First-principles data

- Cu2SSe (P-6m2): PBE volume 19.1 Å³ per atom
- tantalum(III) nitride (P63mc): optB88-vdW calculated band gap 0.00 eV [measured: TaN (ε, hexagonal, P-62m): band gap 0 eV (a metal, no gap)]
- CoCuAl2 (P4/mmm), uniaxial strain ε = -0.75% along [100]: PBE volume 12.5 Å³ per atom
- CsTlIBr (P4/mmm): LDA mean electron effective mass 0.40 electron masses
- Ti4Al3Ru (Im-3m): PBEsol volume 15.3 Å³ per atom
- In3Ga2P4As (R3m), uniaxial strain ε = -0.75% along [0001]: SevenNet-0 (machine-learned potential) volume 24.6 Å³ per atom
- BaPbZr2O6 (Amm2), at 6 gigapascals: SCAN (remark: doubtful) mean electron effective mass 0.96 electron masses
- ZnHg5S6 (Pm): PBE volume 25.6 Å³ per atom
- Ga3AlN4 (P3m1), -1% uniaxial strain along [0001]: PBE lattice constant a 3.201 Å, lattice constant c 10.28 Å, density 5.316 g/cm³, mean distance to the nearest neighbour 1.938 Å, shortest distance from N to its first shell of neighbours 1.897 Å, longest distance from N to its first shell of neighbours 1.973 Å
- SrSnHfZrO6 (R3m), -0.5% (0001) biaxial strain: CHGNet 0.3.0 (machine-learned potential) energy relative to the unstrained cell 0.343 meV/atom, mean in-plane stress, positive in tension -0.756 GPa
- Mg2HfGeO6 (R3), at 4 gigapascals: HSE06 calculated smallest direct gap 6.609 eV
- LaLuAl2O6 (I-42m): MACE-MPA-0 (machine-learned potential) volume 10.6 Å³ per atom
- SnS2 (I-42d): PBE+D3(BJ)+SOC (remark: doubtful: it includes the strain energy of another functional's geometry) energy relative to the P63mc structure 121.5 meV/atom
- SnHg2Zn2S5 (Imm2): MACE-MPA-0 (machine-learned potential) (remark: without LO-TO splitting) highest zone-center phonon frequency 296 cm⁻¹
- NiAs-type chromium(II) telluride, +2.4% (11-20) biaxial strain: BLYP net magnetic moment 1.75 μB per atom [measured: unstrained CrTe (P63/mmc): saturation moment per atom 1.2 μB]
- Ca2AuScO4 (P4/mmm): RPBE formation energy -2.06 eV per atom
- 2H-WSSe (P63mc), -1% biaxial strain in the (0001) plane: LDA hole mass (harmonic mean over directions) 0.625 m_e
- Ru3IrO8 (Cmmm), -1% (010) biaxial strain: r2SCAN volume 10.4 Å³ per atom
- SrTiO3 (P4mm): HSEsol calculated band gap 3.30 eV [measured: SrTiO3 (Pm-3m): band gap 3.1 eV (powder, diffuse reflectance)]
- titanium orthosilicate (I-4): PBE+U calculated band gap 4.30 eV
- AuCuSnBi (P3m1): WC (remark: doubtful: it includes the strain energy of another functional's geometry) formation energy -0.07 eV per atom
- cubic HfO2 (Fm-3m), at 8 GPa: PBE lattice constant a 5.022 Å, density 11.04 g/cm³, mean distance to the nearest neighbour 2.175 Å, shortest distance from Hf to its first shell of neighbours 2.175 Å, longest distance from Hf to its first shell of neighbours 2.175 Å, change in volume -2.935 % [measured: HfO2 (fluorite, Fm-3m) at ambient pressure: a = 5.115 Å, density 10.3 g/cm³ (high-temperature phase)]
- MnFe2Ga (I4/mmm), +1.5% (001) biaxial strain: PBEsol volume 11.2 Å³ per atom
- TiW3 (P2/m), uniaxial strain ε = -0.75% along [001]: PET-MAD-S 1.6 (machine-learned potential) energy relative to the unstrained cell 0.704 meV/atom, uniaxial stress, positive in tension -1.861 GPa
- CsBr (Pm-3m), on the lattice of TlBr: r2SCAN mean electron effective mass 0.46 electron masses
- wurtzite indium monoantimonide (P63mc), -1.6% (0001) biaxial strain: PBEsol0 calculated band gap 0.63 eV [measured: unstrained InSb (sphalerite, F-43m): band gap 0.17 eV (300 K, direct)]
- tungsten(IV) telluride, isolated sheet, uniaxial strain ε_yy = -1.6%, y in-plane and ⊥ shortest lattice vector: r2SCAN ionization potential 4.78 eV
- DyHoFeSn2 (C2/m): PBE formation energy -0.48 eV per atom
- PtCoNi2Si4 (Pm), cell parameters taken from PtPdNi2Si4: r2SCAN density of states within about 0.2 eV of the Fermi level 0.289 states/eV per atom
- PdFe (Pm-3m), cell parameters taken from CoFe: r2SCAN density of states within about 0.2 eV of the Fermi level 0.942 states/eV per atom, mean Fermi velocity 3.945 10⁵ m/s, spin polarisation near the Fermi level -81.46 %, largest spin moment on one atom 3.060 μB [measured: unstrained PdFe (P4/mmm): ordered moment 2.9 μB (for Fe, neutron diffraction)]
- CoAg (R-3m): r2SCAN (remark: doubtful: it includes the strain energy of another functional's geometry) formation energy 0.41 eV per atom
- In2Ga4P5As (Cm), uniaxial strain ε = -1.2% along [100]: PET-OMAD-S+D3(BJ) (machine-learned potential) volume 21.5 Å³ per atom